Simulation summary

monoclinic BaBiO<sub>3</sub> (C2/m, #12) was studied in hybrid DFT (HSE06), where its calculated smallest direct gap equals 1.778 eV.
O1-NiO2 (P-3m1) (+2.4% shear strain between [1-100] and [0001]) was studied in DSH, where its calculated smallest direct gap equals 3.453 eV.
GeC (R-3m, #166) ((0001) in-plane biaxial strain of -0.5%) was studied in HSE12s, where its calculated smallest direct gap equals 2.824 eV.
As measured, unstrained Ru2Ge3 (tetragonal (high-temperature), P-4c2) has a band gap of 0.34 eV (high-temperature phase, from resistivity, resistivity vs temperature). Ru<sub>2</sub>Ge<sub>3</sub> (P-4c2, #116) ((001) in-plane biaxial strain of +1.5%) was studied in N12-SX, where its calculated smallest direct gap equals 0.875 eV.
CaBiSbF8 (Cm) was studied in DD-RSH-CAM, where its calculated smallest direct gap equals 8.450 eV.
Ag<sub>2</sub>WSe<sub>4</sub> (I-42m, #121) was studied in DD-r2SCANH, where its calculated smallest direct gap equals 2.246 eV.
When AlN (F-43m) is measured, the smallest direct gap is 5.93 eV (film, spectroscopic ellipsometry). Within PBEsol+D3, AlN (Fm-3m) (-3% biaxial strain in the (110) plane) is found to have a calculated smallest direct gap of 6.239 eV.
Sn2HfSiO8 (C2/m) was studied in mBJ, where its calculated smallest direct gap equals 4.201 eV.
Cd<sub>4</sub>SeSPo<sub>2</sub> (I-4, #82) was studied in LAK, where its calculated smallest direct gap equals 0.256 eV.
BaSnTe<sub>2</sub> (R-3m, #166) (in the unit cell of SrSnTe<sub>2</sub>) was studied in GW (G₀W₀@r2SCAN), where its calculated smallest direct gap equals 1.746 eV.
When unstrained SiC (cubic, F-43m) is measured, the smallest direct gap is 6.0 eV (300 K). Within hybrid DFT (HSE06), 8H-SiC (P6<sub>3</sub>mc, #186) ((0001) in-plane biaxial strain of -0.5%) is found to have a calculated smallest direct gap of 3.878 eV.
MgBeHg<sub>2</sub>S<sub>4</sub> (I-42m, #121) was studied in DFT (r2SCAN), where its calculated smallest direct gap equals 1.500 eV.
In the lab, CdCl2 (R-3m) shows a band gap of 6.4 eV (single crystal, near-normal-incidence reflectance). Within hybrid DFT (HSE06), CdCl<sub>2</sub> (P4<sub>2</sub>/mnm, #136) is found to have a calculated smallest direct gap of 3.937 eV.
In experiments on ScNbO4 (P2/c), the band gap is 4.8 eV (monoclinic wolframite-type, powder, UV-vis diffuse reflectance). Within hybrid DFT (HSE06), monoclinic wolframite ScNbO<sub>4</sub> is found to have a calculated smallest direct gap of 5.177 eV.
Ba<sub>2</sub>CuAgCd<sub>2</sub>S<sub>5</sub> (Cm, #8) ((001) in-plane biaxial strain of +0.75%) was studied in DFT (r2SCAN), where its calculated smallest direct gap equals 1.311 eV.
RbLuIn<sub>2</sub>I<sub>6</sub> (R3, #146) was studied in DFT (PBEsol), where its calculated smallest direct gap equals 2.411 eV.
Within DFT (r2SCAN), Mg<sub>2</sub>ZnSSe<sub>2</sub> (Cmc2<sub>1</sub>, #36) is found to have a calculated smallest direct gap of 3.132 eV.
Within HISS, RuIn<sub>3</sub> (P4<sub>2</sub>/mnm, #136) (+2.4% strain applied along the [110] axis) is found to have a calculated smallest direct gap of 1.113 eV, an energy relative to the unstrained structure of 5.775 meV per atom and a σ (uniaxial, tension positive) of 3.465 GPa.
Within hybrid DFT (HSE06), Cd<sub>4</sub>SSe<sub>3</sub> (Pmmm, #47) (remark: doubtful) is found to have a calculated smallest direct gap of 0.655 eV.
Mg2Zn2S3Se (P3m1) (+2% uniaxial strain along [11-20], other dimensions held) was studied in r2SCAN+D4, where its calculated smallest direct gap equals 2.345 eV.
Within DFT (PBEsol), NaLuPoTe (R-3m, #166) is found to have a calculated smallest direct gap of 1.869 eV.
Pb<sub>6</sub>SiO<sub>8</sub> (F-43m, #216) was studied in DFT (PBEsol), where its calculated smallest direct gap equals 2.322 eV.
YInSe<sub>3</sub> (P3m1, #156) was studied in PBE0, where its calculated smallest direct gap equals 2.148 eV.
LaAuTe<sub>2</sub> (C2/m, #12) was studied in WC, where its calculated smallest direct gap equals 0.806 eV.
Measurements on Li3PO4 (γ, Pnma) find a band gap of 8.0 eV (single crystal). Within B1WC, Li<sub>3</sub>PO<sub>4</sub> (P-43m, #215) is found to have a calculated smallest direct gap of 7.387 eV.
K2ThSnS4 (P2/m) (on the lattice of Tl2ThSnS4) was studied in r2SCAN+SOC, where its calculated smallest direct gap equals 1.815 eV.
HfZrO<sub>4</sub> (Pmn2<sub>1</sub>, #31) (uniaxially strained by +3% along [100], zero transverse strain) was studied in hybrid DFT (HSE06), where its calculated smallest direct gap equals 4.908 eV.
Within HISS, Sn<sub>2</sub>Si<sub>3</sub> (Imm2, #44) (at 6 gigapascals) (remark: doubtful) is found to have a calculated smallest direct gap of 0.220 eV.
Experiment gives FeS (P-62c) a band gap of 0.1 eV (p-type). Within hybrid DFT (HSE06), FeS (P6<sub>3</sub>/mmc, #194) (remark: doubtful) is found to have a calculated smallest direct gap of 1.059 eV.
SnGe<sub>4</sub>Se<sub>4</sub>Te (R3m, #160) ((0001) in-plane biaxial strain of -0.75%) was studied in hybrid DFT (HSE06), where its calculated smallest direct gap equals 0.669 eV, its energy relative to the unstrained structure equals 0.760 meV per atom and its average in-plane stress (tensile positive) equals -0.645 GPa.
Experimentally, unstrained Si3N4 (c (cubic), Fd-3m) has a band gap of 4.8 eV. Within hybrid DFT (HSE06), γ-Si<sub>3</sub>N<sub>4</sub> (uniaxially strained by +2.4% along [001], zero transverse strain) is found to have a calculated smallest direct gap of 4.527 eV.
Within DD-r2SCANH, Cu<sub>2</sub>CdSiTe<sub>4</sub> (I-42m, #121) (in the unit cell of Cu<sub>2</sub>ZnSiTe<sub>4</sub>) is found to have a calculated smallest direct gap of 1.473 eV.